Compound  Symmetry  Theory  Remark  Formation enthalpy [eV per atom]  measured
AuSbF4  Cmmm, No. 65  r²SCAN+D3(BJ)  -  -1.56  -
Ti2SnBa3O9  Cmm2, No. 35  GGA-PBEsol  -  -2.92  -
ordered Sn0.25Ge0.75Te  Pm, No. 6  LDA  -  -0.05  -
Li2SrMgP2O8  P-3  SevenNet-0 (machine-learned potential)  -  -2.67  -
AlBNAs  R3m, No. 160  r²SCAN  doubtful: it includes the strain energy of another functional's geometry  -0.70  -
ordered Cd0.4Zn0.6Te  R3m, No. 160  PW91  doubtful: it includes the strain energy of another functional's geometry  -0.45  -
SnPbGe2  Cm  r²SCAN+D3(BJ)  doubtful: it includes the strain energy of another functional's geometry  0.16  -
Sb2Te3  R-3m, No. 166  PBE+D3  -  -0.14  formation enthalpy -58.9 kJ/mol (at 298 K, by electromotive force measurements)
AuCuSnBi  P3m1  MACE-MPA-0 (machine-learned potential)  -  -0.05  -
IrMoSi  F-43m, No. 216  GGA-PBEsol  -  -0.28  -
ordered Sn0.5Si0.25Ge0.25SSe  C2, No. 5  SCAN  -  -0.43  -
ordered In1.5Al0.5PN  Imm2, No. 44  r²SCAN  -  -0.24  -
TiGe3O6  P4/mmm, No. 123  LDA  -  -1.83  -
SbPt7  Fm-3m  MACE-MPA-0 (machine-learned potential)  -  -0.11  -
Zn7GeO8  Cm, No. 8  r²SCAN  doubtful: it includes the strain energy of another functional's geometry  -1.46  -
WMo3O8  Pmm2  r²SCAN+rVV10  -  -2.10  -